Calculated properties

Experiment gives C7H4NiO2S7 (C2/c) at ambient pressure a volume of 15.38 Å³/atom (diffraction). With r2SCAN+D3(BJ), we obtain for C7H4NiO2S7 (C2/c) (at 4 GPa) an average volume per atom of 12.6 Å^3/atom.
Calculations on PtNiSr2O6 (#164) with PBEsol (remark: doubtful) yield a m_h* (harmonic average over directions) of 2.541 m₀.
Calculations on RuZrSi (#62) with r2SCAN yield a theoretical density of 7.561 g cm⁻³, a mean nearest-neighbour (NN) spacing of 2.569 Å, a length of lattice vector a of 6.508 Å, a length of lattice vector b of 4.094 Å, a c of 7.266 Å and an average Ru-site bond length (4 nearest neighbors) of 2.454 Å.
With r2SCAN, we obtain for NbMoIr6 (P-6m2) (+2.4% uniaxial strain along [1-100]) an avg. transverse strain ε_T of -0.537 %.
Experimentally, unstrained C10H18Br2N4S2Sn (P-1) has a volume of 11.75 Å³/atom (293 K, diffraction). Calculations on C10H18Br2N4S2Sn (#2) (-1.2% strain applied along the [010] axis) with rVV10 yield an average volume per atom of 11.2 Å^3/atom.
With PBEsol, we obtain for ordered Cs0.5Li0.5Sn2Cl5 (#97) a m_h* (harmonic average over directions) of 1.371 m₀.
With PBEsol, we obtain for CdPb4S2Se3 (#160) (remark: doubtful) an average electron effective mass of 0.13 m₀.
With BEEF-vdW, we obtain for TaZnGa2 (P4/mmm) (remark: doubtful) a mean Fermi velocity ⟨v_F⟩ of 5.953 10⁵ m/s.
Calculations on Ni4Zn5 (I4/mmm) with r2SCAN yield a theoretical density of 8.668 g cm⁻³, a mean nearest-neighbour (NN) spacing of 2.505 Å, a length of lattice vector a of 7.716 Å, a c of 3.615 Å and an average Ni-site bond length (12 nearest neighbors) of 2.553 Å.
With PBEsol, we obtain for a 2D slab of SnCdSeTe (remark: doubtful: the smearing may have much effect on the result; without LO-TO splitting) a highest Γ-point phonon frequency of 176 1/cm.
With PBEsol, we obtain for Zn3Cr3O8 (#166) an average volume per atom of 10.3 Å^3/atom.
With DSH, we obtain for ZrLiCsF6 (#149) ((0001) plane strained biaxially by -3%) a calculated minimum direct band gap of 12.94 eV.
With rVV10, we obtain for FeYC2 (#129) a magnetic moment per atom of 0.24 Bohr magnetons per atom.
Calculations on CoPd4Ga5 (P4/mmm) (on the lattice of CoPd4Al5) with MS-B86bl yield an electronic density of states near the Fermi level (within about 0.2 eV) of 0.377 states/eV per atom, a DOS spin polarization near E_F of -3.16 % and a highest spin moment of any atom of 0.917 Bohr magnetons.
With TPSS, we obtain for ordered RuAl1.5Ga0.5 (#5) an E_f of -0.65 eV/atom.
With PBEsol+DMFT, we obtain for TiCrMo2N4 (#164) a largest long-lived d-shell local moment in the paramagnetic state of 1.237 Bohr magnetons, a max. instantaneous d moment of 2.216 Bohr magnetons and a quasiparticle mass enhancement of 1.975.
Calculations on Cd3Ni9CN2 (#164) with PBEsol yield an electronic density of states near the Fermi level (within about 0.4 eV) of 0.738 states/eV per atom.
Calculations on AlInO3 (#161) with AM05 yield an average volume per atom of 10.3 Å^3/atom.
Measurements on ZnS (β, zincblende, F-43m) find a band gap of 3.84 eV. With HISS, we obtain for ZnS (#156) a calculated electronic band gap of 3.93 eV.
Calculations on In2NbVO8 (P2) with HSE06 yield a calculated electronic band gap of 3.47 eV.
With r2SCAN, we obtain for tetragonal CrB (#141) (10 GPa) an electronic density of states near the Fermi level (within about 0.2 eV) of 0.459 states/eV per atom.
With EAM (force field), we obtain for Pd2Pt2Co (#139) (5 GPa) an average volume per atom of 13.7 Å^3/atom.
Calculations on AgCr2S4 (#227) (noncollinear tetrahedral spin configuration) with AM05 yield a highest spin moment of any atom of 2.634 Bohr magnetons and an energy relative to the ferromagnetically initialized state of 116.4 meV per Cr atom.
Calculations on Mo2VSe6 (#162) with rVV10 yield an E_f of -0.46 eV/atom.
Calculations on Ag4Lu (#87) with BEEF-vdW yield an electronic density of states near the Fermi level (within about 0.2 eV) of 0.363 states/eV per atom.
With PBEsol, we obtain for Al2Ni2AgCu (#38) an average volume per atom of 12.7 Å^3/atom.
With HSE06, we obtain for NbGeO4 (#82) (lattice fixed to that of VGeO4) a calculated electronic band gap of 0.00 eV.
With r2SCAN, we obtain for ordered Cd0.75Zn0.25S0.5Te0.5 (#160) a m_h* (harmonic average over directions) of 0.293 m₀, an isotropic shear modulus μ (Hill approximation) of 17.58 GPa, a Hill Young's modulus E_H of 47.28 GPa, an elastic stiffness coefficient c11 of 79.82 GPa and an elastic stiffness coefficient c12 of 37.47 GPa.
With r2SCAN, we obtain for Ga3Fe (#136) (strained +6.75% in shear between [100] and [001]) an energy relative to the unstrained structure of 19.77 meV atom⁻¹ and a shear stress σ_s of 6.010 GPa.
With PET-OMat-S+D3(BJ) (machine-learned potential), we obtain for ordered Al0.5Ga0.5N (#156) a bulk elastic modulus of 190 GPa.
Calculations on FeCdRbCsH6 (#156) (lattice fixed to that of CsRbMgFeH6) with HSE06 (remark: doubtful) yield a m_h* (harmonic average over directions) of 7.503 m₀.
In experiments on NiGa (Pm-3m), the formation enthalpy is -89.81 kJ/mol (powder, 298 K, direct synthesis calorimetry). Calculations on B2 NiGa (Pm-3m) with r2SCAN yield an E_f of -0.38 eV/atom.